Calculated properties

| Compound | Space group | Case | Functional | Computed band gap [eV] | lab value |
|---|---|---|---|---|---|
| Li2CdPbO4 | I-42m | - | r²SCAN+rVV10 | 1.06 | - |
| Pb2OSe | No. 122 | - | HSE06 hybrid DFT | 0.71 | - |
| Lu2Si2O7 | C2/m | at 4 GPa | HSE06 hybrid DFT | 6.60 | Lu2Si2O7 (C2/m) at ambient pressure: optical gap = 7.15 eV (10 K, exciton peak in synchrotron VUV luminescence excitation) |
| Sc3RuAg2 | No. 123 | - | HSEsol | 0.00 | - |
| Lu2AsTe | No. 160 | - | HSE06 hybrid DFT | 0.00 | - |
| Sb2OSe2 | C2/m | - | HSE06+D3(BJ) | 1.26 | - |
| MgPtZnIn | F-43m | - | HSE06 hybrid DFT | 0.00 | - |
| AsSCl | No. 11 | - | DD-RSH-CAM | 2.21 | - |
| In2S2Se | No. 109 | - | sX-LDA | 2.23 | - |
| ZnBiI | Cmcm | +1.6% uniaxial strain along [001], other dimensions held | HSE06+D3(BJ) | 0.42 | - |
| Al5N2P2As | No. 44 | - | EV93 | 1.47 | - |
| Ag3PSe4 | No. 31 | - | LDA (VWN) | 0.28 | - |
| cesium lead bromide (CsPbBr3) | No. 63 | (010) biaxial strain, ε = +2.4% | HSE06 hybrid DFT | 3.41 | - |
| Mo3In | Pm-3n | - | HSE06 hybrid DFT | 0.00 | - |
| Al2GaB2P5 | No. 8 | ε_[010] = +3%, uniaxial | DSH | 1.47 | - |
| Ag2HgCl2Br2 | No. 5 | +1.12% shear deformation between [001] and [010] | GFN1-xTB (tight binding) | 3.03 | - |